Calculated properties

Compound & Space group & Case & Method & Remark & Volume [Å³ per atom] & measured \\
\hline
Ag2Te3 & Immm & - & DFT (PBEsol) & - & 27.6 & - \\
A15 tungsten & - & - & EAM (force field) & - & 16.6 & volume 16.42 Å³/atom (diffraction) \\
cubic ordered Mg$_{0.5}$Zn$_{0.5}$Pt$_3$ & Fm$\bar{3}$m & - & r2SCAN+SOC & - & 14.9 & - \\
dreyerite (bismuth orthovanadate) & - & - & DFT (PBEsol) & - & 14.2 & volume 14.63 Å³/atom (diffraction) \\
tetragonal ordered Hf$_{0.5}$Zr$_{0.5}$ZnGa$_2$ & I4/mmm & -0.5% (110) biaxial strain & DFT (PBEsol) & - & 16.0 & - \\
Au2ZnO4 & Fd-3m & - & DFT (PBEsol) & - & 12.8 & - \\
rhombohedral Cu$_4$AgPt$_2$Ru & R$\bar{3}$m & - & DFT (r2SCAN) & - & 13.5 & - \\
SnSi2O6 & C222 & P2 order with 67% unlike pairs & rigid-ion Morse (force field) & - & 16.8 & - \\
cubic ReV & Pm$\bar{3}$m & - & revTPSS & - & 13.6 & - \\
cubic gold & Fm$\bar{3}$m & - & DFT (PBEsol) & - & 17.0 & volume 16.96 Å³/atom (diffraction) \\
monoclinic ordered GeS$_{0.25}$Se$_{0.5}$Te$_{0.25}$ & P2/m & under 6 GPa & DFT (LDA) & - & 20.1 & - \\
trigonal Al$_3$NiCoRu & P3m1 & - & DFT (PBEsol) & - & 12.1 & - \\
rhombohedral Cu$_2$Pt$_3$Rh$_2$ & R3m & under 4 GPa & PET-MAD-S 1.6 (machine-learned potential) & - & 13.7 & - \\
rhombohedral ordered Ga$_{0.5}$In$_{0.5}$S & R$\bar{3}$m & - & DFT (r2SCAN) & - & 20.9 & - \\
orthorhombic ZnCu$_2$SiS$_2$Se$_2$ & Fmm2 & under 8 GPa & hybrid DFT (HSE06) & - & 18.1 & - \\
triclinic C$_4$H$_6$O$_2$Te$_2$ & P$\bar{1}$ & - & r2SCAN+D4 & - & 13.3 & - \\
BaPd2Ga & R-3m & -0.5% biaxial strain in the (0001) plane & DFT (r2SCAN) & - & 23.5 & - \\
orthorhombic ZnMn$_3$Ca$_4$ & Pmm2 & - & SevenNet-0 (machine-learned potential) & doubtful: it relaxed to a cell whose proportions differ from the given one's by over 8% & 27.2 & - \\
C14H12Cl6Si2 & P-1 & at 1 GPa & r2SCAN+D3(BJ) & doubtful: the cell isn't fully relaxed & 12.2 & C14H12Cl6Si2 (P-1) at ambient pressure: volume 13.78 Å³/atom (293 K, diffraction) \\
hexagonal Sc$_2$TlRbSe$_4$ & P$\bar{6}$m2 & - & DFT (r2SCAN) & - & 26.9 & - \\
TiFe3Al2 & P4/mmm & -2.4% biaxial strain in the (001) plane & PET-OMat-S (machine-learned potential) & - & 12.0 & - \\
monoclinic MnBa$_2$P$_2$O$_8$ & C2/m & -1.6% (001) biaxial strain & CHGNet 0.3.0 (machine-learned potential) & - & 16.8 & unstrained MnBa2P2O8 (P21/c): volume 14.89 Å³/atom (diffraction) \\
Cu6BiSn & P-6m2 & - & hybrid DFT (HSE06) & - & 15.3 & - \\
rhombohedral Zn$_2$HgBe$_2$Se$_5$ & R3m & - & DFT (r2SCAN) & - & 21.7 & - \\
RhCo3Ag2 & Amm2 & - & PET-OMat-S (machine-learned potential) & - & 13.8 & - \\
rhombohedral Pb$_3$MgS$_4$ & R$\bar{3}$m & - & DFT (r2SCAN) & - & 24.3 & - \\
hexagonal WLiRbO$_4$ & P6$_3$ & - & TPSS & - & 19.1 & - \\
cubic NiPdScCd & P$\bar{4}$3m & - & DFT (r2SCAN) & - & 16.4 & - \\
tetragonal Al$_4$CoSc$_2$Ge$_2$ & I4/mmm & -3.6% (100) biaxial strain & PET-OMat-S (machine-learned potential) & - & 16.2 & - \\
In3BNAs3 & R3m & - & MACE-MPA-0 (machine-learned potential) & - & 24.0 & - \\
Ag2MnSiSSe3 & Cm & - & DFT (PBEsol) & - & 23.0 & - \\
Tl2MnSiSe4 & I-42m & - & SevenNet-l3i5 (machine-learned potential) & - & 27.9 & - \\